Cu2O(SeO4) (P-1) by r2SCAN -> largest atomic moment 0.66 μB, magnetisation 0.12 T
YbGaAl (P63/mmc) by r2SCAN -> bulk modulus 62 GPa
NaTl2Fe3O6 (P1) by r2SCAN -> formation energy -1.43 eV/atom
RbIO4 (I41/a) by r2SCAN -> bulk modulus 23 GPa
TiMn2Au2 (I4/mmm), double counting: fixed, kelvin: 600 by PBEsol+DMFT at 600 K with a fixed double counting -> magnetic ions' share of the states at the poorer edge of the gap by DMFT, taken as 0 if there is no gap or a wide band sets it 0.0 %
Ba2PtOsN2 (P-3m1) by r2SCAN+rVV10 -> bulk modulus 70 GPa
Pb5V3O12Cl (P63/m) by HSE06 -> theoretical band gap 3.79 eV; vs experiment: band gap 2.99 eV (powder, diffuse reflectance)
CsTi2ICl4 (C2/m) by r2SCAN linear response -> magnon bandwidth by linear response 119 meV, Curie-Weiss temperature by linear response -259 K, magnon speed by linear response 51.4 km/s
Ca2BeN2 (Ibam) by a fit to the RPA's screening (on r2SCAN's bands) -> inverse range of the screening 1.41 Å⁻¹
Y6Cu3Si7Br2 (P3m1) by PBE -> volume 21.7 Å³/atom
NiWN2 (P63/mmc) by r2SCAN -> formation energy -0.26 eV/atom
BaRh2As2 (P3221) by r2SCAN -> formation energy -0.89 eV/atom
CsK2Ag3P2 (R-3m) by HSE06 -> theoretical least direct gap 1.72 eV
Fe7P (Im-3m), double counting: fixed, kelvin: 1200 by PBEsol+DMFT at 1200 K with a fixed double counting -> magnetic ions' share of the states at the poorer edge of the gap by DMFT, taken as 0 if there is no gap or a wide band sets it 0.0 %
Ra2YInO5 (Ima2) by PBEsol -> volume 18.3 Å³/atom
PbB2O3F2 (P31m) by HSE06 -> theoretical least direct gap 6.83 eV, density 6.05 g/cm³, energy above competing phases -12 meV/atom